{"formula": "orthorhombic Au5Hf (010)", "sg": "Cmmm", "case": "6.0 Å slab", "xc": "vdW-DF-C09", "vacuum work function [eV]": 4.65}
{"formula": "monoclinic Pt2TaS2Se4", "sg": "Cm", "case": "neutral Pt vacancy defect (Vac_Pt) (next to 1 S and 5 Se), relative to the pure elements, supercell of 27 atoms", "xc": "r2SCAN+D3(BJ)", "formation enthalpy [eV]": 1.72}
{"formula": "orthorhombic Fe2VC", "sg": "Pna21", "xc": "r²SCAN", "remark": "doubtful", "cell volume per atom [A^3/atom]": 10.1}
{"formula": "tetragonal MgCs2Cl4", "sg": "I4/mmm", "experimental value": "MgCs2Cl4 (Pnma): volume = 34.72 Å³/atom (diffraction)", "xc": "GGA-PBEsol", "cell volume per atom [A^3/atom]": 30.5}
{"formula": "Pd3CuGa2", "sg": "Ibam", "xc": "HSE", "remark": "doubtful: it includes the strain energy of another functional's geometry", "ΔE_f [eV per atom]": -0.66}
{"formula": "Ir2CoZn", "sg": "R3m", "case": "(11-20) surface, 4.0 Å film", "xc": "GGA-PBEsol", "density of states within about 0.2 eV of the Fermi energy [states/eV per atom]": 1.315, "spin polarisation in the vicinity of the Fermi level [%]": -26.59, "maximum site-projected spin moment [Bohr magnetons]": 1.840}
{"formula": "Zr3TiN4", "sg": "I4/mmm", "case": "(100) surface, 4.5 Å film", "xc": "HSE", "vacuum work function [eV]": 2.35}
{"formula": "tetragonal ordered Ta0.375Nb0.625 (110)", "sg": "P4/mmm", "case": "4.6 Å slab", "xc": "MACE-MPA-0 (machine-learned potential)", "specific surface energy [J m⁻²]": 2.08}
{"formula": "tetragonal Ru2Ca2O7", "sg": "I41/amd", "case": "Se substituting for Ru (Se_Ru), site fraction 1/8", "xc": "LDA", "density of states within about 0.4 eV of the Fermi energy [states/eV per atom]": 0.614}
{"formula": "MoNb4", "case": "(110)-oriented slab, roughly 10 Å in thickness, a {310} face of the cubic parent, outermost niobium substituted with nickel", "xc": "HSEsol", "computed band gap [eV]": 0.00}
{"formula": "orthorhombic AuPdCs2O4", "sg": "Amm2", "xc": "BEEF-vdW", "density of states within about 0.2 eV of the Fermi energy [states/eV per atom]": 0.748}
{"formula": "L1₁-ordered CuPt", "case": "Cr substituting for Cu (Cr_Cu), site fraction 1/16", "xc": "PBEsol+DMFT", "maximum dynamically screened moment of a d shell in the paramagnetic state [Bohr magnetons]": 4.022, "max. d-shell μ_inst [Bohr magnetons]": 4.155}
{"formula": "K2O", "sg": "P42/mnm", "xc": "HSE", "computed band gap [eV]": 1.83}
{"formula": "orthorhombic Sn4Cu3MgCa2", "sg": "C222", "case": "Hf substituting for Ca (Hf_Ca), site fraction 1/6", "xc": "optPBE-vdW", "remark": "doubtful: it includes the strain energy of another functional's geometry", "substitution energy E_sub [eV]": 2.12}
{"formula": "rhombohedral TaScMg2O6", "sg": "R3", "case": "neutral O vacancy defect (Vac_O) (site 2 of 2), relative to the pure elements, supercell of 40 atoms", "xc": "r²SCAN", "formation enthalpy [eV]": 6.95}
{"formula": "KNaNbOF5", "sg": "P4/nmm", "xc": "PBEsol+DMFT", "maximum dynamically screened moment of a d shell in the paramagnetic state [Bohr magnetons]": 0.055, "max. d-shell μ_inst [Bohr magnetons]": 1.272}